| Compound | Symmetry | System | Theory | Remark | Result | lab value |
|---|---|---|---|---|---|---|
| PbSnSi3Ge5 | P1 | - | PET-OMat-S (machine-learned potential) | - | volume per atom 25.2 A^3/atom | - |
| AlSbP2I2 | P2/m | - | PET-MAD-S 1.6 (machine-learned potential) | doubtful: it relaxed to a cell whose proportions differ from the given one's by over 8% | bulk modulus B0 29 GPa | - |
| ZrSe2 | Pca21 | - | TPSS | - | calculated lowest direct bandgap 0.832 eV | ZrSe2 (P-3m1): smallest direct gap = 1.61 eV |
| GeSi2C2Sn | Imm2 | - | r²SCAN | - | formation energy from the elements 0.21 eV/atom | - |
| Ta3NbO10 | Amm2 | at 4.5 GPa | GGA-PBEsol | - | volume per atom 16.3 A^3/atom | - |
| H2SnMoO6 | R-3 | - | RPBE | doubtful: it includes the strain energy of another functional's geometry | formation energy from the elements -1.08 eV/atom | - |
| Li3NaH8N4 | C2 | at 3 gigapascals | GGA-PBE | - | average electron effective mass 0.53 m_0 | - |
| Ti3Zr2N5 | R-3m | uniaxial [1-100] strain of -2% | GGA-PBE | - | calculated bandgap 0.00 eV | - |
| GeScBiTe4 | Cmme | - | DFT-LDA | doubtful: it includes the strain energy of another functional's geometry | relative energy vs. I-4m2 ordering -7.270 meV atom⁻¹ | - |
| K2B2MnO6 | R-3m | - | PBE+U | - | volume per atom 12.0 A^3/atom | - |
| AlYN2 | Pmmn | - | GGA-PBEsol | doubtful | average electron effective mass 0.34 m_0 | - |
| simple cubic elemental antimony | - | at 6 gigapascals | GGA-PBEsol | - | calculated bandgap 0.00 eV | Sb (amorphous) at ambient pressure: band gap = 0.1 eV |